Simulation summary

compound; space group; system; experiment; theory; volume [Å³/atom]
Si8Ge7C; F-43m; -; -; GFN1-xTB (tight binding); 21.3
orthorhombic Ti2Mo2CN; Imm2; (100) biaxial strain, ε = +1.6%; -; PET-OMat-S (machine-learned potential); 12.9
orthorhombic Ba2TiPbO6; Amm2; -1.5% [100] uniaxial strain; -; r2SCAN+rVV10; 14.3
monoclinic Sn5HfCr4O15; Cm; -; -; PBE+U; 13.1
trigonal WMo2ReS8; P3m1; (0001) biaxial strain, ε = +2.25%; -; PBE+D3(BJ); 17.8
Sr3LaSi8; R32; -; -; DFT-PBEsol; 22.8
tetragonal SiO2; I4_1/amd; -; SiO2 (P3121): volume = 12.58 Å³/atom (diffraction); DFT (r2SCAN); 8.5
rutile TiO2; -; at 7.5 GPa; TiO2 (P42/mnm) at ambient pressure: volume = 10.41 Å³/atom (diffraction); DFT-PBEsol; 10.1
orthorhombic ordered PbZr0.5Ti0.5O3; Amm2; (001) biaxial strain, ε = +1.5%; -; DFT-PBEsol; 13.6
cubic CoPt; Pm-3m; -; CoPt (P4/mmm): volume = 13.34 Å³/atom (diffraction); MACE-MPA-0 (machine-learned potential); 13.7
hexagonal diamond Si; -; -; Si (Fd-3m): volume = 20.02 Å³/atom (diffraction); modified Tersoff (force field); 20.0
zinc-blende Si0.5Ge0.5; -; -; -; PET-OMAD-S (machine-learned potential); 21.2
tetragonal CaReSbBi; I4/mmm; -; -; DFT-PBEsol; 23.8
rhombohedral Bi2FeAlO6; R-3; (0001) biaxial strain, ε = -2%; -; DFT-PBE; 11.6
YInGa2N4; Cm; -; -; DFT (r2SCAN); 11.9
cubic BaB6; Pm-3m; -; volume = 11.11 Å³/atom (diffraction); PET-OMat-S (machine-learned potential); 11.2